Ag2Sn (Cmcm) by PBEsol (remark: doubtful: it relaxed to a cell whose proportions differ from the given one's by over 8%) -> λ_e-ph 0.587, mean free path l_e of conduction electrons at 300 K 8.249 nm
CoAl4 (I4/mmm, tetragonal), [110]–[001] shear strain: +2.25% by r2SCAN -> λ_e-ph 0.315, mean free path l_e of conduction electrons at 300 K 13.44 nm
Ba2ZrNbO6 (Fm-3m, cubic), P = 6 GPa by PBEsol -> λ_e-ph 0.174, mean free path l_e of conduction electrons at 300 K 17.09 nm
Sc2IrAg (Fm-3m, cubic) by r2SCAN -> λ_e-ph 0.237, mean free path l_e of conduction electrons at 300 K 11.71 nm
NbW (Pmm2, orthorhombic) by PBEsol -> λ_e-ph 0.774, mean free path l_e of conduction electrons at 300 K 2.387 nm
HfTiMoNi (F-43m, cubic) by r2SCAN -> λ_e-ph 0.133, mean free path l_e of conduction electrons at 300 K 13.88 nm
TaMo2Si6 (C222, orthorhombic) by r2SCAN -> λ_e-ph 0.301, mean free path l_e of conduction electrons at 300 K 6.453 nm
PdAl (P2_13, cubic) by r2SCAN -> λ_e-ph 0.209, mean free path l_e of conduction electrons at 300 K 15.30 nm
Zr2CS MAX phase (P6_3/mmc, hexagonal), -1.5% equibiaxial strain in (10-10) by PBEsol -> λ_e-ph 0.144, mean free path l_e of conduction electrons at 300 K 21.91 nm
LaRhNi (Imma, orthorhombic) by r2SCAN -> λ_e-ph 0.362, mean free path l_e of conduction electrons at 300 K 4.290 nm
TiNb2TaC4 (Pmm2, orthorhombic) by r2SCAN -> λ_e-ph 0.773, mean free path l_e of conduction electrons at 300 K 3.958 nm
L12 TiAl3 (Pm-3m) by r2SCAN -> λ_e-ph 0.328, mean free path l_e of conduction electrons at 300 K 9.368 nm
Ta2NbWRu2 (Cmmm, orthorhombic) by r2SCAN -> λ_e-ph 0.501, mean free path l_e of conduction electrons at 300 K 7.494 nm
VMoP2 (Pmc2_1, orthorhombic), superlattice, 2/2 stacking by PBEsol -> λ_e-ph 0.250, mean free path l_e of conduction electrons at 300 K 7.579 nm
AgPdAl2 (Fm-3m, cubic) by r2SCAN -> λ_e-ph 0.332, mean free path l_e of conduction electrons at 300 K 17.94 nm
Ir3Au (Cmmm) by r2SCAN -> λ_e-ph 0.673, mean free path l_e of conduction electrons at 300 K 3.113 nm
MgYAg2 (Fm-3m, cubic) by PBEsol -> λ_e-ph 0.569, mean free path l_e of conduction electrons at 300 K 4.658 nm
TiNb2RuN2 (Imm2, orthorhombic), in the unit cell of TiMo2RuN2 by PBEsol -> λ_e-ph 0.352, mean free path l_e of conduction electrons at 300 K 4.167 nm
HfRh2Zn (Fm-3m, cubic), in the unit cell of HfAu2Zn by r2SCAN -> λ_e-ph 0.170, mean free path l_e of conduction electrons at 300 K 15.32 nm
ReB2-type RuB2 by PBEsol (remark: doubtful: two programs disagree under PBEsol) -> λ_e-ph 0.570 [experimental value: RuB2 (Pmmn): electron–phonon coupling constant = 0.45 (polycrystal, by McMillan's formula, McMillan formula)]
W3Zn (Pm-3n) by PBEsol -> λ_e-ph 0.468, mean free path l_e of conduction electrons at 300 K 4.309 nm
Ba2PtZn (Amm2, orthorhombic), in the unit cell of Sr2PtZn by PBEsol -> λ_e-ph 0.567, mean free path l_e of conduction electrons at 300 K 3.419 nm
ZrSc (Pmma, orthorhombic), superlattice, 3/3 stacking by PBEsol -> λ_e-ph 0.657, mean free path l_e of conduction electrons at 300 K 1.776 nm
Sc3GaO (Pm-3m) by r2SCAN -> λ_e-ph 0.370, mean free path l_e of conduction electrons at 300 K 4.630 nm